Simulation summary

compound; symmetry; case; functional; calculated E_g [eV]; experiment
Ag2CdSnS2Se2; C2; -; AM05; 0.00; -
Al₅PtCo; No. 8; -; DFT-PBEsol; 0.00; -
disodium selenide; No. 164; -; rSCAN; 1.61; -
half-Heusler RhScTe; -; (001) biaxial strain, ε = +0.75%; mBJ; 0.85; -
HgNaCsSe₂; No. 119; -; DFT-HSE06; 1.39; -
Al₂InP₂As; No. 119; -3.6% [110] uniaxial strain; MVS; 1.76; -
Mg₃Te₂S; No. 9; -; DFT-r2SCAN; 2.95; -
Si₄C₃Ge; No. 215; (001) biaxial strain, ε = -1.5%; PBEsol+D3(BJ); 0.00; -
In₂Sb₂S₃Te₃; No. 166; -; HSE06+D3(BJ); 0.00; -
Ba2InO3F; P4/nmm; -; r2SCAN+rVV10; 2.77; band gap 4.28 eV (powder, diffuse reflectance)
Sc₄GaInN₆; No. 8; -; DFT-HSE06; 2.63; -
α-divanadium pentoxide; -; +0.75% shear deformation between [010] and [100]; revM11; 9.19; unstrained V2O5 (Pmmn): band gap 2.34 eV